Calculated properties

Crystal & Space group & System & Theory & Remark & ω$_{max}$(Γ) [cm⁻¹] & measured \\
\hline
O$_{12}$PbSr$_{4}$Zr$_{3}$ & Im$\bar{3}$m & using the Ba$_{4}$Zr$_{3}$PbO$_{12}$ cell parameters & r2SCAN & without LO-TO splitting & 767 & - \\
HfN$_{2}$Zr$_{2}$ & Immm & - & PBEsol & without LO-TO splitting & 546 & - \\
HfNb$_{2}$O$_{7}$ & Pa$\bar{3}$ & - & r2SCAN & without LO-TO splitting & 998 & - \\
MnP$_{2}$RhSr & I$\bar{4}$m2 & - & PBEsol & without LO-TO splitting & 400 & - \\
VCu & Pm-3m & on the lattice of VRu & LDA & without LO-TO splitting & 170 & - \\
AuAgTe4 & P2/c & - & r2SCAN & without LO-TO splitting & 170 & highest zone-centre phonon 158 cm⁻¹ (300 K, polarized Raman) \\
InSbS & P21/m & - & r2SCAN & without LO-TO splitting & 279 & - \\
ordered BCl$_{1.5}$I$_{1.5}$ & P$\bar{6}$ & under 1.5 GPa pressure & HSE06+D3 & without LO-TO splitting & 948 & - \\
FNaPbTe & P4/nmm & under 6 GPa pressure & PBEsol & without LO-TO splitting & 292 & - \\
stannite CdCu$_{2}$SiTe$_{4}$ & I$\bar{4}$2m & (110) biaxial strain, ε = +1% & r2SCAN & without LO-TO splitting & 345 & - \\
Ag$_{2}$CdGeS$_{4}$ & I$\bar{4}$ & under biaxial strain of +2.25% in the (001) plane, other dimensions fixed & MACE-MPA-0 (machine-learned potential) & without LO-TO splitting & 317 & - \\
Ga$_{2}$TaTi$_{4}$V & I4/mmm & (001) biaxial strain, ε = +2% & r2SCAN & without LO-TO splitting & 277 & - \\